Simulation summary

Calculations on CoTlF₅ in C2/c with r²SCAN+U yield a bulk modulus B_0 of 75 GPa.
Calculations on Ta₆Hf₅Ba₄Li₂O₂₃ in P3̄m1 with r²SCAN yield a bulk modulus B_0 of 180 GPa.
With r²SCAN+U, we obtain for V₃Li₂O₅ in P4₁ a bulk modulus B_0 of 155 GPa.
Calculations on Mn₂CrTi₂C₂ in I4/mmm with PBEsol yield a bulk modulus B_0 of 197 GPa.
With PBEsol, we obtain for Sn₂Co₄Ti₂HfSb in Imm2 a bulk modulus B_0 of 161 GPa.
Calculations on MgYPTe in Pnma with r²SCAN+rVV10 yield a bulk modulus B_0 of 67 GPa.
Calculations on Zn₃Mn₄Hf₂C₃ in C2/c with r²SCAN yield a bulk modulus B_0 of 117 GPa.
With r²SCAN, we obtain for TcTe₂O₆ in Pmmn a bulk modulus B_0 of 67 GPa.
With r²SCAN, we obtain for NbTiBa₂O₆ in I4₁/amd a bulk modulus B_0 of 180 GPa.
Calculations on Fe2Ti2O7 in Cm with r²SCAN+U yield a bulk modulus B_0 of 85 GPa.
Calculations on Mn4Fe3Se8 in P-3m1 with r²SCAN yield a bulk modulus B_0 of 69 GPa.
Calculations on V₅Ba₂As₅ in I4/m with r²SCAN yield a bulk modulus B_0 of 51 GPa.
With r²SCAN, we obtain for RhLaH₃ in Pm3̄m a bulk modulus B_0 of 120 GPa.
Calculations on ZnCu₄S₃ in C2 with r²SCAN yield a bulk modulus B_0 of 89 GPa.
Calculations on Pd₉Cu₃Rb₈S₁₆ in P2/m with r²SCAN+rVV10 yield a bulk modulus B_0 of 30 GPa.
Calculations on GdHBr in R3̄m with r²SCAN+rVV10 yield a bulk modulus B_0 of 33 GPa.
Calculations on K₃Ni₃GeTa₃O₁₇ in P3m1 with r²SCAN yield a bulk modulus B_0 of 198 GPa.
With r²SCAN+rVV10, we obtain for GaTl₃Sb₄ in P4̄3m a bulk modulus B_0 of 41 GPa.
With r²SCAN, we obtain for LuScVFe3 in P213 a bulk modulus B_0 of 98 GPa.
Calculations on AlBeZnLiO₄ in I4̄ with r²SCAN+rVV10 yield a bulk modulus B_0 of 150 GPa.
With r²SCAN+U, we obtain for VNbCr₂LiO₈ in Cc a bulk modulus B_0 of 112 GPa.
With r²SCAN, we obtain for Ti₂RaSb₂ in I4/mmm a bulk modulus B_0 of 45 GPa.
With r²SCAN, we obtain for Y₃TmSe₃S₃ in I2₁3 a bulk modulus B_0 of 62 GPa.
Calculations on MnGeSiO₆ in Pmn2₁ with r²SCAN+U yield a bulk modulus B_0 of 271 GPa.
When Al2O8P2 (berlinite, P3121) is measured, the bulk modulus is 29.3 GPa (298 K, adiabatic, constant electric field). With r²SCAN, we obtain for Al₂O₈P₂ in C2/c a bulk modulus B_0 of 83 GPa.
With r²SCAN+U, we obtain for V₃Fe₇O₁₆ in Cm a bulk modulus B_0 of 166 GPa.
With r²SCAN, we obtain for BiCrVTi₅ in Pmm2 a bulk modulus B_0 of 105 GPa.
With r²SCAN, we obtain for NiZn3 in Pm-3m a bulk modulus B_0 of 135 GPa.
Calculations on Zn₂Re₆Zr₃Hf in P3m1 with r²SCAN yield a bulk modulus B_0 of 215 GPa.
With r²SCAN, we obtain for Tl₄Pd₁₁NiH₃ in Pmmm a bulk modulus B_0 of 147 GPa.
In experiments on FeP (Pnma), the bulk modulus is 205 GPa (MnP-type orthorhombic, high-pressure diffraction). With r²SCAN, we obtain for MnP-type FeP a bulk modulus B_0 of 170 GPa.
With r²SCAN, we obtain for EuYBiAuO6 in P-1 a bulk modulus B_0 of 122 GPa.